DFT results

Compound, Symmetry, Case, Theory, Remark, Result, experimental value
Cd1 Ga4 S1 Sb4(11-20) surface, #160, film 4.3 angstroms in thickness, DFT (r2SCAN), -, electron affinity (EA) 3.73 eV, -
Cd3 S4 Se2 Zn3(100) surface, #5, film 12.1 angstroms in thickness, r2SCAN+SOC, doubtful: it includes the strain energy of another functional's geometry, surface energy σ 0.41 J m⁻², -
intermetallic CrNi5Zn4(110) surface, #123, film 7.3 angstroms in thickness, r2SCAN+rVV10, -, E_vac − E_F 4.72 eV, -
Ta2NbWSe8, Pmm2, "P substituting for Se (next to 1 Ta and 2 W), 1 in 16", DFT (r2SCAN), -, density of electronic states g(E) within roughly 0.4 eV on either side of the Fermi level 0.509 states/eV per atom, -
Ruddlesden-Popper Rb3Cd2Cl7, -, -, DFT (r2SCAN), -, theoretical VBM–CBM gap 3.20 eV, -
C1 La5 S4(110) surface, #87, film 6.4 angstroms in thickness, hybrid DFT (HSE06), -, density of electronic states g(E) within roughly 0.2 eV on either side of the Fermi level 0.411 states/eV per atom, -
intermetallic Ag5Cu4, #139, "copper-site nickel (8-fold site), dopant: Ni, 6.25%", rev-vdW-DF2, -, density of electronic states g(E) within roughly 0.4 eV on either side of the Fermi level 0.330 states/eV per atom, -
β-dialuminium titanium pentaoxide, #63, "aluminum-site cadmium, 1-in-12 replacement", DFT-LDA, -, cell spin magnetic moment 1 Bohr magnetons; maximum site-projected spin moment 0.221 Bohr magnetons, -
intermetallic Y2PdAg, #123, "neutral antisite palladium on the yttrium sublattice, 32-atom cell, μ_i = μ_i(pure element)", WC, doubtful: it includes the strain energy of another functional's geometry, formation enthalpy 0.53 eV, -
zirconium cobalt germanide ZrCo4Ge6, #121, "(001) surface, film 8.5 angstroms in thickness", r2SCAN+rVV10, -, density of electronic states g(E) within roughly 0.2 eV on either side of the Fermi level 0.497 states/eV per atom, -
rubidium calcium bromide Rb2CaBr4, #12, "bromine-site tellurium (next to 2 Ca), 1-in-20 replacement", DFT (r2SCAN), doubtful: two programs disagree under PBEsol, maximum site-projected spin moment 0.635 Bohr magnetons, -
Ge1 S2 Sc3(001) surface, #71, film 5.6 angstroms in thickness, PET-OMat-S (machine-learned potential), -, surface energy σ 1.04 J m⁻², -
intermetallic Pt3In(100) surface, #139, film 4.1 angstroms in thickness, hybrid DFT (HSE06), -, density of electronic states g(E) within roughly 0.2 eV on either side of the Fermi level 0.601 states/eV per atom, -
intermetallic Sr2MgPt2Sn3(010) surface, #8, film 8.8 angstroms in thickness, DFT (PBEsol), -, density of electronic states g(E) within roughly 0.2 eV on either side of the Fermi level 0.430 states/eV per atom, -
hafnium dioxide(010) surface, #60, film 11.4 angstroms in thickness, DFT-LDA, doubtful: it includes the strain energy of another functional's geometry, surface energy σ 1.70 J m⁻², -
CaHSBr, P63mc, -, DFT (PBEsol), -, E_form -1.42 eV atom⁻¹, -
ZrSnSe4, P2/m, -, vdW-DF-cx, -, density of electronic states g(E) within roughly 0.2 eV on either side of the Fermi level 0.263 states/eV per atom, -
intermetallic Sr2Cu, #12, -, DFT (r2SCAN), -, density of electronic states g(E) within roughly 0.2 eV on either side of the Fermi level 0.749 states/eV per atom, -
Cr2 Ge1 S2 Se4 V1, #1, -, DFT (PBEsol), -, density of electronic states g(E) within roughly 0.4 eV on either side of the Fermi level 0.451 states/eV per atom; DOS spin polarization near E_F 66.71 %; maximum site-projected spin moment 2.647 Bohr magnetons; mixing energy relative to GeCr2VSe6 and GeCr2VS6 in the R3 structure 13.06 meV/atom, -
4H-zinc(II) sulfide, -, "zinc-site scandium (site 2 of 2), 1-in-16 replacement", PBEsol+SOC, "doubtful: the moment doesn't fit the electron count, so bands are partly filled on this k-mesh", cell spin magnetic moment 0.894 Bohr magnetons; maximum site-projected spin moment 0.480 Bohr magnetons; largest single-atom μ_orb (magnitude) 0.008 Bohr magnetons, -
wurtzite carborundum, -, "silicon-site hydrogen, 1-in-24 replacement", hybrid DFT (HSE06), -, theoretical E_LUMO − E_HOMO 1.492 eV; cell spin magnetic moment 1 Bohr magnetons; maximum site-projected spin moment 0.373 Bohr magnetons, -
Bi5 S2 Sb1 Te7, #8, "isolated sheet, 1L", rVV10, -, m_h* (harmonic average over directions) 0.519 m0, -
lead titanium oxide Pb2Ti3O8, #12, "(110) surface, film 10.6 angstroms in thickness", HISS, -, theoretical min. direct gap 4.701 eV, -
N2 O1 Ta1 Y1(110) surface, #26, film 9.4 angstroms in thickness, hybrid DFT (HSE06), -, theoretical VBM–CBM gap 3.57 eV, "bulk N2 O1 Ta1 Y1 (alloy, Pnma): band gap 2.1 eV (diffuse reflectance)"
CoPt4, -, "(10-11) film, about 7 Å thick ({733} on the underlying cubic axes)", DFT-LDA, -, magnetization M 0.52 Bohr magnetons per atom, -
lead tin selenide Pb4SnSe5, #12, "(100) surface, film 6.2 angstroms in thickness", HSE12, doubtful: it includes the strain energy of another functional's geometry, surface energy σ 0.41 J m⁻², -
Pb2SSe, Pm, "neutral Pb vacancy (site 1 of 6), 24-atom cell", hybrid DFT (HSE06), -, theoretical widest gap in the density of states around E_F 0.677 eV; theoretical E_LUMO − E_HOMO 0.000 eV, "undoped PbS0.5Se0.5 (alloy, Fm-3m): band gap 0.33 eV (300 K)"
mercury zinc telluride HgZnTe2, #31, "tellurium-site selenium (next to 3 Hg and 1 Zn), 1-in-16 replacement", DFT (PBEsol), -, substitutional energy -0.22 eV, -
Ge1 O12 Si3 Zn4, #146, -, DFT (PBEsol), -, "relative permittivity ε_r (electronic contribution, averaged over directions) 4.226; direction-averaged n(0) 2.056; birefringence n_∥ − n_⊥ relative to the optic axis -0.026", -
intermetallic ScNi2Al(110) surface, #225, film 8.5 angstroms in thickness, DFT (PBEsol), -, E_vac − E_F 3.93 eV, -
Bi1 C2 Ga1 Sc4, #187, "neutral bismuth vacancy, 32 atoms per supercell", DFT (PBEsol), -, density of electronic states g(E) within roughly 0.4 eV on either side of the Fermi level 0.487 states/eV per atom, -
yttrium copper indium germanide Y6Cu6InGe2, #12, -, DFT (PBEsol), -, density of electronic states g(E) within roughly 0.4 eV on either side of the Fermi level 0.644 states/eV per atom; mixing energy relative to Y2Cu2Ge and Y2Cu2In in the Cmmm structure 3.307 meV/atom, -